Calculated properties

[DFT (PBEsol)] NbTaC (space group P31m) (remark: without LO-TO splitting): highest Γ-point phonon frequency = 683 cm-1
[DFT (PBEsol)] Ni3InC (space group Pm-3m) (remark: without LO-TO splitting): highest Γ-point phonon frequency = 573 cm-1
[DFT (PBEsol)] ordered HgGe0.5Si0.5As2 (space group I-42m), on the lattice of Cd2GeSiAs4 (remark: without LO-TO splitting): highest Γ-point phonon frequency = 363 cm-1
[HSE06+D3(BJ)] 2H-tantalum disulfide, -1.5% uniaxial strain along [11-20] (remark: without LO-TO splitting): highest Γ-point phonon frequency = 424 cm-1 [expt.: unstrained TaS2 (2H, P63/mmc): highest zone-centre phonon 400 cm⁻¹ (Raman spectroscopy)]
[PET-OMat-S (machine-learned potential)] Al5N2P3 (space group Imm2), on the lattice of Al5N2As3 (remark: without LO-TO splitting): highest Γ-point phonon frequency = 626 cm-1
[rVV10] Zr3SnSTe7 (space group P3m1), -3.6% biaxial strain in the (0001) plane, other dimensions held (remark: without LO-TO splitting): highest Γ-point phonon frequency = 272 cm-1
[N12] Al2AgTi (space group Fm-3m) (remark: without LO-TO splitting): highest Γ-point phonon frequency = 268 cm-1
[rVV10] 2H-niobium disulfide, +1.2% biaxial strain in the (0001) plane (remark: without LO-TO splitting): highest Γ-point phonon frequency = 373 cm-1 [expt.: unstrained NbS2 (3-layer polytype, R3m): highest zone-centre phonon 450 cm⁻¹ (Raman spectroscopy)]